{"formula": "BeS", "sg": "P42/mnm", "xc": "DD-r2SCANH", "calculated E_g (direct) [eV]": 5.589}
{"formula": "Ga2Al2NP3", "sg": "C2, monoclinic", "xc": "DFT-HSE06", "calculated E_g (direct) [eV]": 1.735, "hole conductivity effective mass (directional harmonic mean) [m_e]": 0.356}
{"formula": "Pb6S3SeTe2", "sg": "C2/m, monoclinic", "case": "+1.8% shear deformation between [010] and [100]", "xc": "DFT-HSE06", "calculated E_g (direct) [eV]": 0.924, "strain-induced change in total energy [meV/atom]": 1.452, "τ [GPa]": 0.875}
{"formula": "Lu2Ti2O7", "sg": "C2/m, monoclinic", "case": "+1.5% [001] uniaxial strain", "xc": "DFT-HSE06", "calculated E_g (direct) [eV]": 5.602, "strain-induced change in total energy [meV/atom]": 1.296, "uniaxial stress (tension positive) [GPa]": 1.966}
{"formula": "B20 RuGe", "sg": "P213, cubic", "xc": "r2SCAN0", "remark": "doubtful", "calculated E_g (direct) [eV]": 1.470, "measured": "band gap 0.15 eV (B20 cubic, ceramic, electrical resistivity)"}
{"formula": "HgAlSbTe", "sg": "R3m, rhombohedral", "xc": "GW (G0W0@r2SCAN)", "calculated E_g (direct) [eV]": 0.973}
{"formula": "BaZrN2", "sg": "P4/nmm", "case": "at 8 GPa", "xc": "DD-PBE0", "calculated E_g (direct) [eV]": 1.938, "measured": "BaZrN2 (P4/nmm) at ambient pressure: smallest direct gap 1.99 eV (298 K, diffuse reflectance)"}
{"formula": "pseudowollastonite-type SrSiO3", "case": "+1.6% equibiaxial strain in (100)", "xc": "DFT-HSE06", "calculated E_g (direct) [eV]": 6.369, "strain-induced change in total energy [meV/atom]": 3.586, "average in-plane stress (tensile positive) [GPa]": 2.338}
{"formula": "LiZrPtIn", "sg": "F-43m, cubic", "xc": "WC", "calculated E_g (direct) [eV]": 1.582}
{"formula": "NaMgAsO4", "sg": "I-4, tetragonal", "xc": "SCAN", "calculated E_g (direct) [eV]": 4.675}
{"formula": "MgNa2SnTe4", "sg": "I-4, tetragonal", "xc": "HISS+SOC", "remark": "doubtful: it relaxed to a cell whose proportions differ from the given one's by over 8%", "calculated E_g (direct) [eV]": 2.413, "hole conductivity effective mass (directional harmonic mean) [m_e]": 0.471}
{"formula": "BaSrLu2Se6", "sg": "Cm", "case": "on the lattice of BaSrSc2Se6", "xc": "HSE12+SOC", "calculated E_g (direct) [eV]": 3.147}
{"formula": "ordered GaP0.6As0.4", "sg": "I-4m2, tetragonal", "xc": "PBE0", "calculated E_g (direct) [eV]": 2.676, "measured": "GaP0.6As0.4 (alloy, F-43m): smallest direct gap 2.16 eV (polycrystal, 1e+17 carriers per cm³, 300 K, electroreflectance)"}
{"formula": "Sr2AuP", "sg": "R-3m, rhombohedral", "xc": "sX-LDA", "calculated E_g (direct) [eV]": 0.759}
{"formula": "orthorhombic HgO", "case": "+2% biaxial strain in (001), no Poisson relaxation", "xc": "EV93", "calculated E_g (direct) [eV]": 1.841}
{"formula": "NaCl-type MgSe", "case": "uniaxial ε_[001] = +2.4%, ε_⊥ = 0", "xc": "DD-r2SCANH", "calculated E_g (direct) [eV]": 3.981, "measured": "unstrained MgSe (zincblende, F-43m): band gap 4.0 eV"}